Simulation summary

* chalcopyrite CuGaSe₂ (#122), Tl_Ga, 1 in 8: r²SCAN+D3(BJ)-ATM calculated widest gap near the Fermi level 0.353 eV, calculated gap between filled and empty levels 0.353 eV; vs experiment: undoped CuGaSe2 (I-42d): band gap 1.7 eV (experimental value quoted from Samanta)
* YSc₂In₃N₆ (#47), S_N (next to 4 In and 2 Sc), 1 in 24: hybrid DFT (HSE06) calculated widest gap near the Fermi level 0.961 eV, calculated gap between filled and empty levels 0.000 eV
* KNa₂ScBr₆ (#146): HISS calculated widest gap near the Fermi level 5.501 eV, calculated gap between filled and empty levels 5.501 eV
* alpha-quartz SiO₂, neutral Cuᵢ, 27-atom cell: r²SCANh calculated widest gap near the Fermi level 2.001 eV, calculated gap between filled and empty levels 1.374 eV, net spin moment of the cell 1 μB, largest spin moment on one atom 0.236 μB; vs experiment: undoped SiO2 (quartz, P3121): band gap 9.0 eV (approximate)
* wolframite-type MgMoO₄, Cr_Mo, 1 in 4: hybrid DFT (HSE06) calculated widest gap near the Fermi level 3.054 eV, calculated gap between filled and empty levels 3.054 eV; vs experiment: undoped MgMoO4 (C2/m): band gap 4.97 eV (single crystal, optical absorption edge)
* CuCNS (#186), Ni_Cu, 1 in 8: hybrid DFT (HSE06) (remark: doubtful) calculated widest gap near the Fermi level 1.280 eV; vs experiment: undoped CuCNS (P63mc): band gap 3.6 eV
* K₂H₄CdCr₂O₁₀ (#2), Cs_K, 16.7% Cs: RS-DDH calculated widest gap near the Fermi level 5.934 eV, calculated gap between filled and empty levels 5.934 eV
* HgZn5Te6 (R3): DSH calculated widest gap near the Fermi level 2.102 eV, calculated gap between filled and empty levels 2.102 eV
* Cd₃Hg₂Se₄Te (#1): B3LYP calculated widest gap near the Fermi level 0.626 eV, calculated gap between filled and empty levels 0.626 eV
* SrCu2O2 (I41/amd), Cd substituting for Cu, 25% Cd: hybrid DFT (HSE06) calculated widest gap near the Fermi level 1.167 eV, calculated gap between filled and empty levels 0.000 eV; vs experiment: SrCu2O2 (I41/amd): optical gap 3.34 eV (at an unstated temperature, by spectroscopic ellipsometry, on a polycrystal)
* GaAl₅N₄P₂ (#8), neutral V_P (site 2 of 2), 24-atom cell: DFT (r2SCAN) calculated widest gap near the Fermi level 0.494 eV, calculated gap between filled and empty levels 0.000 eV
* RuAsP (#10): hybrid DFT (HSE06) calculated widest gap near the Fermi level 0.698 eV, calculated gap between filled and empty levels 0.698 eV; vs experiment: RuAsP (phase not stated): optical gap 0.8 eV (298 K, approximate, sintered powder, diffuse reflectance)
* SnGe₈Si₃ (#1): hybrid DFT (HSE06) calculated widest gap near the Fermi level 0.704 eV, calculated gap between filled and empty levels 0.704 eV
* K5F4Cl (R-3m), neutral Cl vacancy, 40-atom cell: r²SCAN+rVV10 calculated widest gap near the Fermi level 4.237 eV, calculated gap between filled and empty levels 0.307 eV
* tetragonal antiperovskite Li₂HOCl, neutral V_Cl, 40-atom cell: vdW-DF2 calculated widest gap near the Fermi level 3.698 eV, calculated gap between filled and empty levels 0.421 eV
* Li₄MoO₅ (#2), Br_O (site 2 of 5), 1 in 20: hybrid DFT (HSE06) (remark: doubtful) calculated widest gap near the Fermi level 2.298 eV